Calculated properties

GFN1-xTB (tight binding) gives InGa3N4 [P-43m] a volume of 13.8 Å³ per atom.
SevenNet-0 (machine-learned potential) predicts that Ta4WTiC6 [C2/m, #12] has a volume of 11.0 Å³ per atom.
r²SCAN+rVV10 predicts that Sr6GaBiO2 [P4/mmm] has a volume of 26.6 Å³ per atom.
PBE+D3(BJ) predicts that VSnS4 [P2/m] has a volume of 19.5 Å³ per atom.
PBE gives C49 TiSi2 a volume of 14.4 Å³ per atom. Experimentally, TiSi2 (Fddd) has a volume of 14.14 Å³/atom (diffraction).
PBE predicts that KNi2S2 [I4/mmm, #139] has a volume of 18.4 Å³ per atom. Experiment gives KNi2S2 (I4/mmm) a volume of 18.44 Å³/atom (diffraction).
r²SCAN predicts that ZnCdSi2Bi4 [I-4, #82] has a volume of 32.1 Å³ per atom.
PBEsol predicts that In5As4Sb [I-4m2] has a volume of 29.5 Å³ per atom.
PBE+D3(BJ) gives 1T-PtSe2 [P-3m1, #164] a volume of 19.7 Å³ per atom. In the lab, it shows a volume of 20.18 Å³/atom (diffraction).
PBEsol predicts that BaFe2S3 [Cmcm, #63] has a volume of 19.0 Å³ per atom. Measurements on it find a volume of 21.70 Å³/atom (diffraction).
r²SCAN gives zinc-blende InN a volume of 15.6 Å³ per atom. In experiments on InN (P63mc), the volume is 15.39 Å³/atom (diffraction).
PET-OMat-S (machine-learned potential) predicts that Hg2ZnTe3 [Imm2, #44] has a volume of 34.3 Å³ per atom.
PBEsol gives Li6SbAs [R-3m, #166] a volume of 15.6 Å³ per atom.
GFN1-xTB (tight binding) predicts that NbW3Se3S5 [Pm, #6] (remark: doubtful: it relaxed to a cell whose proportions differ from the given one's by over 8%) has a volume of 17.3 Å³ per atom.
PET-MAD-S 1.6 (machine-learned potential) predicts that B20 NiSi has a volume of 11.2 Å³ per atom. Experiment gives NiSi (Pnma) a volume of 12.09 Å³/atom (diffraction).
PBEsol predicts that Ca2Mn3O8 [C2/m, #12] (remark: not the ground state) has a volume of 11.3 Å³ per atom. When Ca2Mn3O8 (C2/m) is measured, the volume is 11.53 Å³/atom (diffraction).